Computed values

BiMnTe2I (R3m) by r2SCAN+rVV10 -> net spin moment 0.00 μB per atom
intermetallic Pt3Hg (P4/mmm) by PBEsol -> calculated electronic band gap 0.00 eV
platinum cadmium phosphide (Pt5CdP) (P4/mmm) by PBEsol -> resistivity ρ at 300 K 15.0 μΩ-cm
HgIF (Cmc21) by r2SCAN+D4 -> volume per atom 27.7 Å3/atom
scheelite-type lead tungstate (I41/a) by HSE06 -> static dielectric constant ε0 32.6 [expt.: static permittivity = 21.4 (ceramic, microwave frequency)]
rubidium copper bromide (RbCu2Br3) (Cmcm) by r2SCAN+rVV10 -> volume per atom 27.1 Å3/atom
Sr2MgMoO6 (Fm-3m) by r²SCAN -> ΔHf -2.89 eV/atom
W2O5Cl2 (Fmm2) by an independent-particle absorption spectrum (r2SCAN+D4, shifted to HSE06's gap) -> high-frequency dielectric constant ε∞ in the independent-particle approximation 4.74, Vd 12.2, polarization anisotropy of the absorption onset 0.19 eV, α(350 nm) 5.57 per μm, calculated absorption onset relative to the band gap 0.18 eV
intermetallic YGa2 (P6/mmm) by r2SCAN, for the best-conducting or the mean polarisation -> energy of the first plasmon for the polarisation of highest conductivity or averaged over polarisations 14.08 eV
ZnGa2O4 (zinc gallate) (Pbam) by r²SCAN -> volume per atom 10.8 Å3/atom
Hg3Cd3Sb4Se12 (R3) by r²SCAN -> ΔHf -0.40 eV/atom
intermetallic BaPd2Cd2 (P4/nmm) by r²SCAN -> volume per atom 24.4 Å3/atom
TaSeS (P63mc) by r2SCAN+D4, from the Fermi surface -> average plasma frequency 2.08 eV
InBO2 (P63/m) by r²SCAN -> net spin moment 0.00 μB per atom
sodium zirconium technetium hydride (NaZrTcH6) (P4/nmm) by r²SCAN -> volume per atom 9.4 Å3/atom
Ca2BCF3 (Pcca) by HSE06 -> calculated electronic band gap 1.71 eV
Te7O12F4 (P1) by r2SCAN+rVV10 -> lowest optical phonon frequency at Γ 29 1/cm, maximum phonon frequency ω_max at Γ (with NAC) 828 1/cm, minimum principal static dielectric constant εs,min 13.28
intermetallic BaPd2Cd4 (P42/mnm) by r²SCAN -> ΔHf -0.48 eV/atom
lanthanum nickel silicide (LaNiSi3) (I4mm) by r²SCAN -> phonon-limited resistivity at room temperature along the most conductive direction (r2SCAN) 11.37 μΩ-cm, r2SCAN electrical resistivity anisotropy ratio (max/min) 3.86, Ziman resistivity ρe-ph at T = 77 K (r²SCAN) 1.70 μΩ-cm, r2SCAN phonon-limited TCR at room temperature 0.392 % per K, Drude relaxation time at room temperature (r2SCAN) 15.7 fs, plasma energy ħω_p (r2SCAN) 4.55 eV
SrAlHO2 (Ima2) by r2SCANh -> calculated electronic band gap 4.06 eV
Rb2BeSiO4 (F-43m) by PBE0 -> ΔHf -2.48 eV/atom
AgCuI2 (P4/nmm) by HSE06 -> calculated electronic band gap 2.26 eV
ZrNbS6 (Pm) by HSE06 -> calculated electronic band gap 1.02 eV
Zn(SeCN)2 (zinc selenocyanate) (I-4) by r2SCAN+rVV10 -> ΔHf 0.12 eV/atom
scandium magnesium boride (ScMgB) (P-3m1) by r²SCAN -> volume per atom 16.7 Å3/atom
Cs6Sb2Se7 (R3) by r2SCAN+rVV10 -> ΔHf -1.08 eV/atom
delafossite CuGaO2 (R-3m) by HSE06 -> calculated smallest direct gap 3.80 eV, ρ 6.25 g/cm³, formation energy ΔEcp relative to the most competing phases -20 meV per atom [expt.: density = 6.034 g/cm³ (X-ray); CuGaO2 (Pna21): band gap = 1.47 eV (powder, diffuse reflectance absorption edge)]
RbBa4Bi3O (I4/mcm) by r2SCAN+rVV10 -> calculated Kane parameter Ep for the transition across the lowest direct bandgap 0.02 eV, calculated absorption onset relative to the band gap 0.45 eV
cesium lithium bismuth bromide (Cs2LiBiBr6) (P-3m1), temperature: 300, bands: hse06, carriers: holes, doping: 19 by AMSET (r2SCAN's bands fitted to HSE06's, with spin-orbit coupling) -> p-type Seebeck coefficient S (10¹⁹ cm⁻³, 300 K, AMSET) 426 μV K⁻¹, AMSET power factor S²σ at optimal hole doping at room temperature 6.6 μW/(cm K²), ZT_max (p-type, T = 300 K, κph assumed) 0.16
LiTbMo2O8 (I-4) by r²SCAN (remark: 4f moments left out) -> net spin moment 0.00 μB per atom
Rb2KBi (P63/mmc) by r2SCAN+rVV10 -> ΔHf -0.50 eV/atom
AlBO3 (Imm2) by r2SCAN, of the electrons alone, at long wavelengths -> refractive index 1.530, Δn 0.090